DFT results

Calculations on Zn2InAlO5 in P63mc with r²SCAN yield a bulk elastic modulus of 177 GPa.
Calculations on NiMn(HF2)2F2 in P21/c with r2SCAN+U yield a bulk elastic modulus of 23 GPa.
With r²SCAN, we obtain for Cu2TiAl in Fm-3m a bulk elastic modulus of 150 GPa.
With r²SCAN, we obtain for LuNiP in P-6m2 a bulk elastic modulus of 141 GPa.
With r2SCAN+rVV10, we obtain for GdBO3 in Pnma a bulk elastic modulus of 134 GPa. Measurements on GdBO3 (monoclinic pseudo-vaterite, C2/c) find a bulk modulus of 170 GPa (nanostructure, 300 K, synchrotron powder XRD in diamond anvil cell).
With PBE, we obtain for Ag3O4 in P21/c a bulk elastic modulus of 60 GPa.
Calculations on CsVP2O7 in P21/c with r2SCAN+U yield a bulk elastic modulus of 63 GPa.
Calculations on CoPa2O6 in Pbcn with r2SCAN+U yield a bulk elastic modulus of 194 GPa.
Calculations on TlAlF4 in P4/mmm with r2SCAN+rVV10 yield a bulk elastic modulus of 74 GPa.
Calculations on Co2O(PO4) in P-1 with r2SCAN+U yield a bulk elastic modulus of 129 GPa.
With r2SCAN+rVV10, we obtain for Ba3V2O5I2 in I4/mmm a bulk elastic modulus of 44 GPa.
Calculations on LaAuGe in P63mc with r²SCAN yield a bulk elastic modulus of 86 GPa.
Calculations on Cs2HgF4 in I4/mmm with r2SCAN+rVV10 yield a bulk elastic modulus of 39 GPa.
Calculations on MoNiP in P-62m with r²SCAN yield a bulk elastic modulus of 257 GPa.
Calculations on KPd2SiTe4 in I-42m with r²SCAN yield a bulk elastic modulus of 41 GPa.
With r2SCAN+rVV10, we obtain for FeSb2 in Pnnm a bulk elastic modulus of 87 GPa. In the lab, FeSb2 (Pnnm) shows a bulk modulus of 84 GPa (orthorhombic marcasite-type, high-pressure compression experiment).
Calculations on MgNi3O4 in Pm-3m with r²SCAN yield a bulk elastic modulus of 204 GPa.
With PBE, we obtain for NiMnF6 in Fm-3m a bulk elastic modulus of 92 GPa.
Calculations on TlAlAs2O6 in P-3 with r2SCAN+rVV10 yield a bulk elastic modulus of 48 GPa.
Calculations on O3-NaTiS2 in R-3m with r²SCAN yield a bulk elastic modulus of 64 GPa.
With r2SCAN+rVV10, we obtain for K2Zn3(SeO3)4 in C2/c a bulk elastic modulus of 37 GPa.
With r²SCAN, we obtain for RbNaCrO4 in P-3 a bulk elastic modulus of 27 GPa.
With r2SCAN+rVV10, we obtain for CsNbMo2S3 in P21/m a bulk elastic modulus of 36 GPa.
With r²SCAN, we obtain for VBeGe in P63/mmc a bulk elastic modulus of 131 GPa.